At the LAK level, monoclinic Al$_3$Zn$_2$ in C2/m shows a density of states within about 0.2 eV of the Fermi level of 0.330 states/eV per atom.

According to PBEsol, orthorhombic MnMoWB$_2$ in Cmmm (-1.5% biaxial strain in the (001) plane) has a density of states within about 0.2 eV of the Fermi level of 0.527 states/eV per atom, a spin polarisation near the Fermi level of 15.90 %, a largest spin moment on one atom of 1.733 μB, an energy relative to the unstrained cell of 8.021 meV/atom and a mean in-plane stress, positive in tension of -8.156 GPa.

At the PBE level, hcp Ru in P63/mmc (+2% biaxial strain in the (0001) plane) shows a density of states within about 0.2 eV of the Fermi level of 0.867 states/eV per atom, a mean Fermi velocity of 6.068 10⁵ m/s, an energy relative to the unstrained cell of 20.52 meV/atom and a mean in-plane stress, positive in tension of 11.58 GPa.

At the PBE level, tetragonal VLi$_2$Se$_2$ in P$\bar{4}$m2 shows a density of states within about 0.2 eV of the Fermi level of 0.424 states/eV per atom, a spin polarisation near the Fermi level of 98.92 % and a largest spin moment on one atom of 2.518 μB.

At the r2SCAN level, VWO5 in Amm2 shows a density of states within about 0.2 eV of the Fermi level of 0.217 states/eV per atom, a spin polarisation near the Fermi level of 84.98 % and a largest spin moment on one atom of 0.716 μB.

At the PBEsol level, orthorhombic Sn$_4$Cu in Ccce (+3% biaxial strain in the (010) plane, other dimensions held) (remark: doubtful) shows a density of states within about 0.2 eV of the Fermi level of 0.491 states/eV per atom and an energy relative to the unstrained cell of 18.25 meV/atom.

According to PBE, cubic V$_3$Ge in Pm$\bar{3}$m (on the lattice of Nb3Ge) has a density of states within about 0.2 eV of the Fermi level of 1.462 states/eV per atom.

According to PBE, hexagonal PdMoGe in P$\bar{6}$2m has a density of states within about 0.2 eV of the Fermi level of 0.872 states/eV per atom.

According to LDA, α-manganese telluride in P6$_3$/mmc (remark: doubtful) has a density of states within about 0.2 eV of the Fermi level of 0.281 states/eV per atom.

According to PBEsol, rhombohedral CrTiC$_2$ in R$\bar{3}$m (-1.5% biaxial strain in the (11-20) plane) has a density of states within about 0.2 eV of the Fermi level of 0.491 states/eV per atom, a mean Fermi velocity of 2.892 10⁵ m/s and a mean in-plane stress, positive in tension of -10.17 GPa.

According to PBEsol, a 2D sheet of TaHfSe$_4$ (+2% uniaxial strain in its plane, at right angles to a shortest lattice vector) has a density of states within about 0.2 eV of the Fermi level of 0.380 states/eV per atom.

At the revTPSS level, orthorhombic Pb$_3$GeSn$_2$ in Imm2 (+3% shear strain between [100] and [010]) shows a density of states within about 0.2 eV of the Fermi level of 0.249 states/eV per atom.

According to optB88-vdW, orthorhombic Nb$_2$Ti$_2$CN$_3$ in Pmmm (-0.5% uniaxial strain along [010]) has a density of states within about 0.2 eV of the Fermi level of 0.405 states/eV per atom.

According to PBE+D3(BJ), trigonal Pt$_2$NbS$_2$Te$_4$ in P3m1 (+2% biaxial strain in the (0001) plane, other dimensions held) has a density of states within about 0.2 eV of the Fermi level of 0.607 states/eV per atom, an energy relative to the unstrained cell of 8.956 meV/atom and a mean in-plane stress, positive in tension of 3.070 GPa.

At the PBEsol level, LaB6 in Pm-3m (at 8 GPa) shows a density of states within about 0.2 eV of the Fermi level of 0.120 states/eV per atom.

According to rSCAN, trigonal lanthanum titanium trioxide (LaTiO$_3$) in P3m1 has a density of states within about 0.2 eV of the Fermi level of 0.417 states/eV per atom, a spin polarisation near the Fermi level of 100 % and a largest spin moment on one atom of 0.930 μB. In the lab, LaTiO3 (orthorhombic perovskite, GdFeO3-type, Pnma) shows an ordered moment of 0.57 μB (for Ti, neutron powder diffraction).

At the PBE level, hexagonal titanium (Ti) in P6/mmm shows a density of states within about 0.2 eV of the Fermi level of 0.984 states/eV per atom, a Drude plasma energy (mean over directions) of 2.966 eV, a Drude plasma energy (in the basal plane) of 2.940 eV, a Drude plasma energy (along c) of 3.018 eV, a resistivity times mean free path, ρλ (mean over directions) of 15.86 10⁻¹⁶ Ω m² and a resistivity times mean free path, ρλ (in the basal plane) of 15.29 10⁻¹⁶ Ω m². In experiments on Ti (P63/mmc), the plasma energy is 2.52 eV (Drude fit by eye to infrared optical constants).

At the PBEsol level, tetragonal Fe$_2$CeDySi$_2$ in P4mm (+0.5% biaxial strain in the (001) plane) shows a density of states within about 0.2 eV of the Fermi level of 1.756 states/eV per atom, a spin polarisation near the Fermi level of -58.88 %, a largest spin moment on one atom of 4.694 μB, an energy relative to the unstrained cell of 0.545 meV/atom and a mean in-plane stress, positive in tension of 1.209 GPa.

According to PBEsol, HfMoN2 in P4/mmm has a density of states within about 0.2 eV of the Fermi level of 0.648 states/eV per atom and a mean Fermi velocity of 4.936 10⁵ m/s.

At the RPBE level, C15 Ni$_2$Hf in Fd$\bar{3}$m shows a density of states within about 0.2 eV of the Fermi level of 0.622 states/eV per atom.

At the r2SCAN level, a 2D sheet of FeCa$_2$O$_3$Cl (-2% biaxial strain in its plane) shows a density of states within about 0.2 eV of the Fermi level of 0.182 states/eV per atom, a spin polarisation near the Fermi level of -63.42 % and a largest spin moment on one atom of 3.849 μB.

At the PBEsol level, tetragonal vanadium pentoxide (V$_2$O$_5$) in I4/mmm shows a density of states within about 0.2 eV of the Fermi level of 0.301 states/eV per atom.

At the PBEsol level, orthorhombic VCuSSe in Pmm2 (+1% biaxial strain in the (001) plane) shows a density of states within about 0.2 eV of the Fermi level of 0.406 states/eV per atom, a mean Fermi velocity of 2.549 10⁵ m/s, a spin polarisation near the Fermi level of 99.82 %, a largest spin moment on one atom of 1.825 μB, an energy relative to the unstrained cell of 0.844 meV/atom and a mean in-plane stress, positive in tension of 0.727 GPa.

According to r2SCAN, 4H-copper has a density of states within about 0.2 eV of the Fermi level of 0.292 states/eV per atom and a mean Fermi velocity of 10.31 10⁵ m/s.